Simulation summary

HfSnSe₄ (R3̄m) by PBE => mean atomic volume 25.4 Å3/atom
GeSiO4 (Fmmm), at 16 GPa by rigid-ion Morse (force field) => mean atomic volume 17.3 Å3/atom
defect chalcopyrite HgGa₂S₄, +1% uniaxial strain along [001] by PBE => mean atomic volume 24.0 Å3/atom [lab value: unstrained HgGa2S4 (I-4): volume = 22.21 Å³/atom (diffraction)]
BaNCTeCl (P2₁/m) by PBE => mean atomic volume 28.5 Å3/atom
La₂NiIn₅Ga₅ (I4̄m2), +0.8% biaxial strain in the (001) plane by SevenNet-0 (machine-learned potential) => mean atomic volume 23.9 Å3/atom
DyCrB4 (Pbam) by PBE => mean atomic volume 9.8 Å3/atom
CoNi₃Si₈ (Pmmm), +2% biaxial strain in the (001) plane by GFN1-xTB (tight binding) => mean atomic volume 14.8 Å3/atom
HfTi3C2N2 (Pmm2) by PET-OMAD-S (machine-learned potential) => mean atomic volume 10.2 Å3/atom
Al₂B₄N₅P (Cm) by r²SCAN+rVV10 => mean atomic volume 12.0 Å3/atom
Li2BiNbO6 (R-3), -0.5% biaxial strain in the (0001) plane by PBE => mean atomic volume 11.5 Å3/atom
Ta₂NbCrN₄ (P3m1), +1.2% biaxial strain in the (0001) plane by PET-MAD-S 1.6 (machine-learned potential) => mean atomic volume 12.3 Å3/atom
SnSi₃C₂Ge₂ (Cm) by LDA => mean atomic volume 15.8 Å3/atom
HfTaC (P3m1) by SevenNet-l3i5 (machine-learned potential) => mean atomic volume 15.2 Å3/atom
Pt₂NiAg₂Cu₇ (Pmmm), at 4 GPa by PBEsol => mean atomic volume 12.5 Å3/atom
ZnTe (F-43m), +1% biaxial strain in the (111) plane by bond-order (force field) => mean atomic volume 27.7 Å3/atom [lab value: unstrained ZnTe (F-43m): volume = 28.22 Å³/atom (diffraction)]
W₃MoSe₈ (P6̄m2), at 8 GPa by GFN1-xTB (tight binding) => mean atomic volume 17.1 Å3/atom